{"compound": "antiperovskite Ca3SnO", "space_group": "Pm-3m", "method": "HSE06", "theoretical min. direct gap [eV]": 0.442}
{"compound": "Mg3Cd3SeTe5", "space_group": "P3m1", "system": "+3.6% biaxial strain parallel to (10-10)", "method": "PET-MAD-S 1.6 (machine-learned potential)", "volume [Å3/atom]": 34.6}
{"compound": "zinc-blende gallium phosphide", "system": "+1% [110] uniaxial strain", "method": "PBEsol", "hole conductivity effective mass (directional harmonic mean) [mₑ]": 0.212, "ΔE vs. the undeformed cell [meV atom⁻¹]": 0.806, "σ (uniaxial, tension positive) [GPa]": 1.348, "measured": "unstrained GaP (sphalerite, F-43m): hole mass = 0.67 m_e"}
{"compound": "W2HfS3Se3", "system": "sheet", "method": "HSE03", "theoretical band gap [eV]": 0.71}
{"compound": "CuInSe2", "space_group": "P-4m2", "system": "at 1 GPa", "method": "vdW-DF2", "remark": "without LO-TO splitting", "highest phonon wavenumber at q = 0 (without LO–TO splitting) [cm^-1]": 185, "measured": "CuInSe2 (I-42d) at ambient pressure: highest zone-centre phonon = 212 cm⁻¹ (unpolarised far-infrared reflectivity)"}
{"compound": "SnTi3Se8", "space_group": "P-4", "method": "BLYP", "remark": "doubtful: it relaxed to a cell whose proportions differ from the given one's by over 8%", "ΔEf [eV/atom]": -0.85}
{"compound": "ordered Zr0.5Ti0.5Sn", "space_group": "Pmn2_1", "system": "-1.5% biaxial strain parallel to (010)", "method": "PBEsol", "remark": "doubtful", "DOS near EF (about ±0.2 eV) [states/eV per atom]": 0.381}
{"compound": "lithium iron(III) oxide", "space_group": "C2/m", "method": "SevenNet-0 (machine-learned potential)", "remark": "doubtful: it relaxed to a cell whose proportions differ from the given one's by over 8%", "Debye temperature (elastic) [K]": 559.0, "measured": "LiFeO2 (alloy, Fm-3m): Debye temperature = 592 K (calorimetric, T³ term of low-temperature heat capacity)"}
{"compound": "ordered Mg0.5Cd0.25Zn0.25S", "space_group": "Cm", "method": "PBEsol", "transverse elastic wave velocity in the polycrystal [km/s]": 2.460, "Debye temperature (elastic) [K]": 293.2}
{"compound": "hafnium germanate", "space_group": "P4/nbm", "method": "SevenNet-0 (machine-learned potential)", "Voigt–Reuss–Hill shear modulus [GPa]": 70.08, "E_Hill [GPa]": 191.4, "Voigt-Reuss-Hill Poisson ratio ν_VRH": 0.365, "longitudinal sound speed in the polycrystalline material [km/s]": 6.282, "transverse elastic wave velocity in the polycrystal [km/s]": 2.893, "Debye temperature (elastic) [K]": 444.4}
{"compound": "LaGa2", "space_group": "P6/mmm", "system": "(0001)-plane biaxial strain: +1.5%, cell clamped out of plane", "method": "PET-OMat-S (machine-learned potential)", "remark": "without LO-TO splitting", "highest phonon wavenumber at q = 0 (without LO–TO splitting) [cm^-1]": 218}
{"compound": "Na2SnCSiO7", "space_group": "P2_1/m", "method": "SevenNet-0 (machine-learned potential)", "volume [Å3/atom]": 13.8}
{"compound": "InYAl2N4", "space_group": "P3m1", "method": "PET-MAD-S 1.6 (machine-learned potential)", "minimum optical phonon frequency ω_min at the Γ point (imaginary modes negative) [cm^-1]": 60.61}
{"compound": "rutile-type zirconia", "space_group": "P4_2/mnm", "system": "+2.4% biaxial strain parallel to (100)", "method": "r2SCAN", "volume [Å3/atom]": 13.1, "measured": "unstrained ZrO2 (P21/c): volume = 11.88 Å³/atom (diffraction)"}
{"compound": "CoIr2NiSi4", "space_group": "Pm", "system": "under 4 GPa", "method": "PBE", "DOS near EF (about ±0.2 eV) [states/eV per atom]": 0.306}
{"compound": "silicon pyrophosphate", "space_group": "P2_1/c", "method": "PBE+D3(BJ)", "energy per atom referenced to the P63/m structure [meV atom⁻¹]": 20.99}